Simulation summary

r2SCAN+rVV10 run on Cd2S3SeZn2 [#5] finished: max. principal κL (300 K, BTE, r2SCAN) = 8.15 W/(m·K)
r2SCAN+rVV10 run on AsCuIn2Te2 [#8], temperature: 300, grain: 20 finished: max. principal κL (300 K, BTE, r2SCAN) = 8.06 W/(m·K), κL (avg., isotopically pure, 300 K, r2SCAN-BTE) = 7.30 W/(m·K), four-phonon contribution to the total scattering rate of heat-carrying phonons at 300 K (BTE, r2SCAN) = 15.4 %, mean free path above which phonons carry half of the heat at 300 K (Boltzmann transport, r²SCAN) = 147.0 nm, κ_lat along the a axis at 300 K from the phonon Boltzmann equation in r2SCAN = 6.69 W/(m·K), lattice thermal conductivity along the b axis at 300 K (BTE, r2SCAN) = 8.06 W/(m·K)
r²SCAN run on AsCuGeSe [#29], temperature: 300 finished: max. principal κL (300 K, BTE, r2SCAN) = 7.79 W/(m·K), κL (avg., isotopically pure, 300 K, r2SCAN-BTE) = 7.11 W/(m·K), r2SCAN four-phonon scattering fraction for heat-carrying modes at 300 K = 11.7 %, mean free path above which phonons carry half of the heat at 300 K (Boltzmann transport, r²SCAN) = 165.1 nm, κ_lat along the a axis at 300 K from the phonon Boltzmann equation in r2SCAN = 6.96 W/(m·K), lattice thermal conductivity along the b axis at 300 K (BTE, r2SCAN) = 6.33 W/(m·K)
r²SCAN run on CsCu2Se4Ta [#40], temperature: 300 finished: max. principal κL (300 K, BTE, r2SCAN) = 1.17 W/(m·K), κL (avg., isotopically pure, 300 K, r2SCAN-BTE) = 0.68 W/(m·K), four-phonon contribution to the total scattering rate of heat-carrying phonons at 300 K (BTE, r2SCAN) = 17.7 %, mean free path above which phonons carry half of the heat at 300 K (Boltzmann transport, r²SCAN) = 14.5 nm, κ_lat along the a axis at 300 K from the phonon Boltzmann equation in r2SCAN = 0.60 W/(m·K), lattice thermal conductivity along the b axis at 300 K (BTE, r2SCAN) = 0.25 W/(m·K)
r²SCAN run on BePSbSi [#9] finished: max. principal κL (300 K, BTE, r2SCAN) = 50.46 W/(m·K)
r²SCAN run on RbScTe2 [R-3m] finished: max. principal κL (300 K, BTE, r2SCAN) = 2.87 W/(m·K)
r2SCAN+rVV10 run on BiTe3Y [#160] finished: max. principal κL (300 K, BTE, r2SCAN) = 2.87 W/(m·K)
r²SCAN run on GeTe4Zn2 [#82], temperature: 300 finished: max. principal κL (300 K, BTE, r2SCAN) = 5.46 W/(m·K), κL (avg., isotopically pure, 300 K, r2SCAN-BTE) = 5.09 W/(m·K), four-phonon contribution to the total scattering rate of heat-carrying phonons at 300 K (BTE, r2SCAN) = 8.5 %, mean free path above which phonons carry half of the heat at 300 K (Boltzmann transport, r²SCAN) = 75.8 nm, κ_lat along the a axis at 300 K from the phonon Boltzmann equation in r2SCAN = 5.46 W/(m·K), lattice thermal conductivity along the b axis at 300 K (BTE, r2SCAN) = 5.46 W/(m·K)
r²SCAN run on GaInN2 [#122] finished: max. principal κL (300 K, BTE, r2SCAN) = 64.20 W/(m·K)
r²SCAN run on half-Heusler IrSbZr, temperature: 300 finished: max. principal κL (300 K, BTE, r2SCAN) = 19.48 W/(m·K), κL (avg., isotopically pure, 300 K, r2SCAN-BTE) = 20.13 W/(m·K), four-phonon contribution to the total scattering rate of heat-carrying phonons at 300 K (BTE, r2SCAN) = 6.0 %, mean free path above which phonons carry half of the heat at 300 K (Boltzmann transport, r²SCAN) = 49.1 nm, κ_lat along the a axis at 300 K from the phonon Boltzmann equation in r2SCAN = 19.48 W/(m·K), lattice thermal conductivity along the b axis at 300 K (BTE, r2SCAN) = 19.48 W/(m·K); vs experiment: thermal conductivity 9.3 W/(m K) (polycrystal, 97% dense, 300 K, laser flash)
r2SCAN+rVV10 run on clinopyroxene GeMgO3 finished: max. principal κL (300 K, BTE, r2SCAN) = 19.51 W/(m·K)
r2SCAN+rVV10 run on Cu2Se3Zr [#12] finished: max. principal κL (300 K, BTE, r2SCAN) = 2.23 W/(m·K)